At the MACE-MPA-0 (machine-learned potential) level, tetragonal Ti₃WNi₂ [No. 123] shows a volume per atom of 14 Å³/atom.

According to PET-OMAD-S (machine-learned potential), rhombohedral ordered Sn₀.₄Ge₀.₆ [No. 160] has a volume per atom of 27 Å³/atom.

According to PBEsol, monoclinic CaLa₂Ni₂ [No. 10] has a volume per atom of 25 Å³/atom.

According to r2SCAN, triclinic ordered Cu₂ZnSnSe₃.₅S₀.₅ [No. 1] (at 1.5 GPa) has a volume per atom of 22 Å³/atom.

At the r2SCAN level, Hf2PdSi2 [Immm] (at 1.5 GPa) shows a volume per atom of 16 Å³/atom.

In experiments on PbS (Fm-3m), the volume is 26.15 Å³/atom (diffraction). According to r2SCAN, rhombohedral PbS [No. 160] has a volume per atom of 32 Å³/atom.

According to PBEsol, TiRh2Al [P4/mmm] has a volume per atom of 14 Å³/atom.

According to HSE06, orthorhombic Bi₄O₄TeS [No. 65] has a volume per atom of 19 Å³/atom.

According to PBEsol, TiNbGe [P-62m] has a volume per atom of 16 Å³/atom.

According to PET-OMat-S (machine-learned potential), orthorhombic Hf₆Nb₂MoIn₃ [No. 65] has a volume per atom of 21 Å³/atom.

According to HSE06, tetragonal WAgPtNi [No. 119] has a volume per atom of 14 Å³/atom.

At the PBEsol+D3(BJ) level, AlBP2 [P3m1] (-2% uniaxial strain along [11-20]) shows a volume per atom of 15 Å³/atom.

Experiment gives unstrained NbN (Fm-3m) a volume of 10.50 Å³/atom (diffraction). According to r2SCAN, tetragonal NbN [No. 109] ((001) biaxial strain, ε = +2.4%) has a volume per atom of 11 Å³/atom.

According to PET-OMat-S (machine-learned potential), ScRhPdCu [Pmmm] has a volume per atom of 15 Å³/atom.

According to PBEsol, hexagonal InCu [No. 194] (at 20 GPa) has a volume per atom of 16 Å³/atom.

According to HSE06, orthorhombic ZnSiPAs [No. 24] has a volume per atom of 20 Å³/atom.

According to PBEsol, hexagonal K₂NaBi [No. 194] ((0001) biaxial strain, ε = -2%) has a volume per atom of 38 Å³/atom.

According to r2SCAN, trigonal RhCu₂ [No. 164] has a volume per atom of 12 Å³/atom.

At the HSE06 level, tetragonal MgNiPdAl [No. 139] shows a volume per atom of 14 Å³/atom.

According to optB88-vdW, tetragonal HfMgAl₂ [No. 123] has a volume per atom of 18 Å³/atom.

At the optB86b-vdW level, CuAu-type NiPt shows a volume per atom of 13 Å³/atom.

As measured, CdS (F-43m) has a volume of 24.81 Å³/atom (diffraction). According to PBEsol, monoclinic CdS [No. 5] has a volume per atom of 22 Å³/atom.

According to PBEsol, orthorhombic CsBrF₂ [No. 58] ((010) biaxial strain, ε = +0.5%) has a volume per atom of 27 Å³/atom.

According to r2SCAN0+SOC, trigonal BaSbBiO₆ [No. 149] has a volume per atom of 16 Å³/atom.

According to HSE06, tetragonal BaCa₄Cd [No. 123] has a volume per atom of 42 Å³/atom.

According to r2SCAN, tetragonal LaRu₂Zn₂C [No. 123] has a volume per atom of 16 Å³/atom.

At the PBEsol level, tetragonal CaAgGa₃ [No. 119] shows a volume per atom of 19 Å³/atom.

According to SevenNet-l3i5 (machine-learned potential), tetragonal TiAgCu [No. 107] has a volume per atom of 15 Å³/atom.

According to vdW-DF3-opt2, monoclinic KSePS [No. 9] has a volume per atom of 27 Å³/atom.

At the r2SCAN+rVV10 level, Mg2HgZnTe4 [Pmm2] shows a volume per atom of 32 Å³/atom.

According to r2SCAN+SOC, monoclinic Pb₅Si₃ [No. 8] has a volume per atom of 33 Å³/atom.

According to HSE06, tetragonal TaAgGa₂ [No. 123] has a volume per atom of 16 Å³/atom.